With PBEsol, we obtain for beta-WB [Cmcm] a cell volume per atom of 10.3 Å³ per atom. When WB (I41/amd) is measured, the volume is 10.27 Å³/atom (diffraction).
Calculations on Nb$_{2}$WSi$_{3}$Ge$_{3}$ [C2] with PBEsol yield a cell volume per atom of 14.8 Å³ per atom.
Calculations on Mg$_{2}$Cd$_{4}$Se$_{3}$S$_{2}$Te [Cm] with PBEsol yield a cell volume per atom of 27.3 Å³ per atom.
With r2SCAN, we obtain for barium yttrium oxide [Fd$\bar{3}$m] a cell volume per atom of 17.6 Å³ per atom.